{"formula": "Ti2W2MoS10", "case": "sheet", "xc": "optB88-vdW", "VBM depth below vacuum [eV]": 6.30}
{"formula": "wurtzite boron nitride", "case": "+2.4% uniaxial deformation along [1-100]", "xc": "revPBE", "mh* (harmonic average over directions) [mₑ]": 0.696, "strain energy [meV/atom]": 9.108, "uniaxial stress (tension positive) [GPa]": 20.12}
{"formula": "SnPbSSe", "case": "sheet, -1.5% biaxial strain in its plane", "xc": "PW91", "remark": "doubtful", "VBM depth below vacuum [eV]": 4.50}
{"formula": "rhombohedral Sr3Mn2O8", "sg": "R-3m, #166", "xc": "LAK", "remark": "doubtful: it includes the strain energy of another functional's geometry", "enthalpy of formation [eV per atom]": -2.57}
{"formula": "rhombohedral In4GaSb2As3", "sg": "R3m, #160", "xc": "PET-OMat-S (machine-learned potential)", "elastic stiffness constant C44 [GPa]": 21.01}
{"formula": "rutile hafnium(IV) oxide", "xc": "LDA", "average volume per atom [Å^3/atom]": 12.2, "measured": "HfO2 (P21/c): volume = 11.53 Å³/atom (diffraction)"}
{"formula": "trigonal Mg6SSe5", "sg": "P3m1, #156", "xc": "HSEsol", "theoretical minimum vertical band gap [eV]": 3.623}
{"formula": "rhombohedral zinc germanium dinitride (ZnGeN2)", "sg": "R3m, #160", "xc": "PET-OMat-S (machine-learned potential)", "remark": "without LO-TO splitting", "highest phonon wavenumber at q = 0 (without LO–TO splitting) [1/cm]": 732, "measured": "ZnGeN2 (Pna21): highest zone-centre phonon = 785.9 cm⁻¹ (single crystal, polarized micro-Raman)"}
{"formula": "orthorhombic NbTiSi4", "sg": "F222, #22", "xc": "optB88-vdW", "DOS within ~0.2 eV of EF [states/eV per atom]": 0.262}
{"formula": "orthorhombic Si3GeO8", "sg": "Pmmm, #47", "case": "+1.5% uniaxial deformation along [100]", "xc": "PBE0@PBE", "theoretical minimum vertical band gap [eV]": 6.706}
{"formula": "rhombohedral Na4LiF5", "sg": "R-3m, #166", "case": "+1% [0001] uniaxial strain, lateral dimensions fixed", "xc": "SevenNet-l3i5 (machine-learned potential)", "strain energy [meV/atom]": 0.323, "uniaxial stress (tension positive) [GPa]": 0.859}
{"formula": "hexagonal In2B2N3As", "sg": "P-6m2, #187", "xc": "rev-vdW-DF2", "DOS within ~0.2 eV of EF [states/eV per atom]": 0.281}
{"formula": "tetragonal SrFeCO2", "sg": "P4/mmm, #123", "case": "-1.5% uniaxial deformation along [001]", "xc": "PBEsol", "unit-cell edge length a [Å]": 3.999, "cell length c [Å]": 3.562, "D_calc [g/cc]": 5.465, "avg. NN distance rNN [Å]": 2.048, "min. O–1NN distance [Å]": 2.000, "maximum distance from O to its first-shell neighbors [Å]": 2.000}
{"formula": "orthorhombic AlB3N4", "sg": "Imm2, #44", "xc": "PBE+D3(BJ)", "unit-cell edge length a [Å]": 2.641, "cell length c [Å]": 4.717, "D_calc [g/cc]": 2.452, "avg. NN distance rNN [Å]": 1.501}
{"formula": "tetragonal TiZnGa2", "sg": "P4/mmm, #123", "xc": "LDA", "theoretical energy band gap [eV]": 0.00}
{"formula": "cubic calcium titanium trioxide", "sg": "Pm-3m, #221", "xc": "rigid-ion Morse (force field)", "average volume per atom [Å^3/atom]": 11.4, "measured": "CaTiO3 (Pnma): volume = 11.18 Å³/atom (diffraction)"}
{"formula": "tetragonal aluminium orthophosphate (AlPO4)", "sg": "I-4, #82", "case": "biaxially strained by -0.75% in the (001) plane", "xc": "PBEsol", "remark": "without LO-TO splitting", "highest phonon wavenumber at q = 0 (without LO–TO splitting) [1/cm]": 1087}
{"formula": "orthorhombic In3Tl2AlSb6", "sg": "C222, #21", "xc": "PBE+D3", "remark": "doubtful: it includes the strain energy of another functional's geometry", "enthalpy of formation [eV per atom]": -0.03}
{"formula": "cubic TeSe", "sg": "F-43m, #216", "xc": "revTPSS", "theoretical energy band gap [eV]": 0.00, "measured": "Se0.5Te0.5 (alloy, P3121): optical gap = 0.75 eV (approximate, nominal composition, optical absorption)"}
{"formula": "trigonal Al2B4N5As", "sg": "P3m1, #156", "case": "under 6 GPa", "xc": "PBE+D3(BJ)", "change in cell volume [%]": -9.448}
{"formula": "Co3Au3Sn2", "sg": "R3m", "xc": "PET-OMat-S (machine-learned potential)", "average volume per atom [Å^3/atom]": 17.7}
{"formula": "orthorhombic AgO2", "sg": "Cmcm, #63", "xc": "PBE+D3(BJ)", "D_calc [g/cc]": 6.470, "avg. NN distance rNN [Å]": 2.031, "unit-cell edge length a [Å]": 3.071, "lattice constant b [Å]": 10.28, "cell length c [Å]": 4.548, "average of the 6 shortest interatomic distances from the Ag site [Å]": 2.160}
{"formula": "tetragonal Ba2TiTaO6", "sg": "P4/mmm, #123", "xc": "SevenNet-0 (machine-learned potential)", "elastic stiffness constant C44 [GPa]": 85.28}
{"formula": "klockmannite CuSe", "sg": "P63/mmc", "xc": "PBE+D3(BJ)", "unit-cell edge length a [Å]": 3.984, "cell length c [Å]": 17.23, "D_calc [g/cc]": 5.994, "avg. NN distance rNN [Å]": 2.360, "min. NN distance for Cu [Å]": 2.300, "measured": "a = 3.94, c = 17.25 Å (covellite type (B18)), density = 6.128 g/cm³ (klockmannite, 298 K, X-ray cell volume)"}
{"formula": "BaSrZrTiO6", "sg": "Pmm2", "case": "-0.8% uniaxial strain along [001]", "xc": "PBEsol", "mh* (harmonic average over directions) [mₑ]": 1.297, "strain energy [meV/atom]": 0.669, "uniaxial stress (tension positive) [GPa]": -1.866}
{"formula": "tetragonal BaZn2Sn2", "sg": "P4/nmm, #129", "case": "biaxially strained by +2% in the (001) plane", "xc": "PET-OMat-S (machine-learned potential)", "average volume per atom [Å^3/atom]": 27.0, "measured": "unstrained BaZn2Sn2 (P4/nmm): volume = 24.92 Å³/atom (diffraction)"}
{"formula": "cubic cadmium(II) selenide (CdSe)", "sg": "Fm-3m, #225", "case": "+3.6% uniaxial deformation along [111]", "xc": "LDA (VWN)", "average electron speed at the Fermi level [10⁵ m/s]": 4.473}
{"formula": "Bi2FeAlO6", "sg": "R3", "case": "-0.5% uniaxial strain along [0001]", "xc": "PBEsol", "remark": "not the ground state; doubtful", "theoretical energy band gap [eV]": 0.75}
{"formula": "tetragonal Ge2ZrSnO6", "sg": "P4/mmm, #123", "xc": "AM05", "theoretical energy band gap [eV]": 1.49}
{"formula": "orthorhombic GeTiO4", "sg": "Cmmm, #65", "xc": "PBE", "average volume per atom [Å^3/atom]": 10.2}
{"formula": "tetragonal bismuth(III) oxychloride", "sg": "P4/nmm, #129", "case": "under 2 GPa", "xc": "PET-OMat-S+D3(BJ) (machine-learned potential)", "average volume per atom [Å^3/atom]": 18.0, "measured": "BiOCl (P4/nmm) at ambient pressure: volume = 18.49 Å³/atom (293 K, diffraction)"}
{"formula": "CoPS4", "case": "two-dimensional structure", "xc": "r2SCAN+rVV10", "theoretical minimum vertical band gap [eV]": 1.448}